Simulation summary

Crystal; Space group; Method; Magnetic moment per atom [Bohr magnetons per atom]; measured
Mn2ScTe6Tl3; #12; r²SCAN+rVV10; 0.70; -
Ag2CuO2; #71; r²SCAN+U; 0.00; -
Hg2TiV2S6; C2/m; r²SCAN+rVV10; 0.23; -
Co6Nb4Ta3; #166; r2SCAN; 0.00; -
Cu3Co3Te2O16; P1; r²SCAN+U; 0.04; -
CeGa2; #191; r2SCAN; 0.35; saturation moment per atom 0.4667 μB
NpP2S7; #70; r²SCAN+rVV10; 0.30; -
MnPt6Sb; #123; r2SCAN; 0.00; -
Co2IrNiSc4; #166; r2SCAN; 0.18; -
RbCeCoSe3; Cmcm; r²SCAN+rVV10; 0.00; -
BaSrFe4O8; P-31m; r²SCAN+U; 0.00; -
CoMn2S8Ti2; #12; r2SCAN; 0.69; -
rubidium copper trifluoride; #140; r²SCAN+U; 0.00; -
Mn5PtTi6; #71; r2SCAN; 0.20; -
Ba4Y2Fe2O11; Pmc21; r²SCAN+U; 0.00; -
Cu2F8TlZr; #12; r2SCAN; 0.08; -